First-principles data

C11b AlCr2, Pb incorporated on the Al sublattice (Pb_Al), 1 in every 9 substituted / DFT (LDA) / density of states within about 0.4 eV of the Fermi energy: 0.803 states/eV per atom
orthorhombic GeSe, two-dimensional (2D) nanosheet, 2-layer slab / HSE06@PBE / VBM depth below vacuum: 4.8 eV [lab value: GeSe (orthorhombic (GeS-type, Pnma)): ionisation energy 5.47 eV (photoemission)]
ordered Hf0.75Ti0.25C (space group No. 221), N incorporated on the C sublattice (N_C) (next to 4 Hf and 2 Ti), 1 in every 16 substituted / DFT (PBEsol) / substitution energy E_sub: -2.3 eV
Ti2Te2P (space group No. 166), two-dimensional (2D) nanosheet, 1-layer-thick film / rev-vdW-DF2 / cleaving energy: 0.4 J m⁻²
IrO2 (space group P42/mnm), (001) surface, 8.0 Å film / DFT (LDA) / density of states within about 0.2 eV of the Fermi energy: 0.838 states/eV per atom
GaAl6BP8 (space group No. 216) / r²SCAN+SOC / volume per atom: 19 Å3/atom
Co (space group Fm-3m), (001) surface, 8.7 Å film / DFT (PBEsol) / magnetization M: 1.7 μB per atom
diamond cubic Si (space group Fd-3m), (001) surface, 8.2 Å film, hydrogen-capped / DFT (PBEsol) / VBM depth below vacuum: 5.1 eV
BiAlO3 (bismuth aluminum oxide) (space group No. 160) / DFT (PBE) / unit cell dimension a: 5.421 Å / c lattice constant: 6.803 Å / ρ_calc: 8.172 g cm⁻³ / average nearest-neighbour interatomic distance: 1.958 Å / average distance between Bi and its 3 nearest neighbours: 2.277 Å [lab value: BiAlO3 (perovskite, R3c): density 8.201 g/cm³ (from unit-cell volume)]
ordered In0.5Ga0.5N (space group No. 166) / DFT (PBE) (remark: doubtful: it includes the strain energy of another functional's geometry) / enthalpy of formation: 0.2 eV per atom
ordered Si0.5Ge2.5N4 (space group No. 9) / HSEsol / theoretical largest energy gap near the Fermi level: 4.187 eV / theoretical energy of the lowest unoccupied state relative to the highest occupied state: 4.187 eV
ZrTa4C5 (zirconium tantalum carbide) (space group No. 166), Na incorporated on the Zr sublattice (Na_Zr), 1 in every 4 substituted / SevenNet-l3i5 (machine-learned potential) / substitution energy E_sub: 4.6 eV
beta-HgS (space group F-43m) / PET-OMat-S+D3(BJ) (machine-learned potential) / volume per atom: 26 Å3/atom [lab value: volume 25.05 Å³/atom (diffraction)]
Co-Fe compound CoFe, (110)-oriented film, approximately 8 Å thick, with Al on the outermost Fe sites / DFT (LDA) / WF: 4.9 eV
GeBiSbTe4 (space group No. 160) / optB88-vdW / enthalpy of formation: -0.2 eV per atom
La-Sc compound La3Sc (space group No. 44), (100) facet, 9.0 Å thick film / DFT (PBEsol) / average nearest-neighbour interatomic distance: 3.373 Å / distance between the top and bottom atomic planes of the slab: 7.234 Å / separation of the closest pair of atoms: 3.285 Å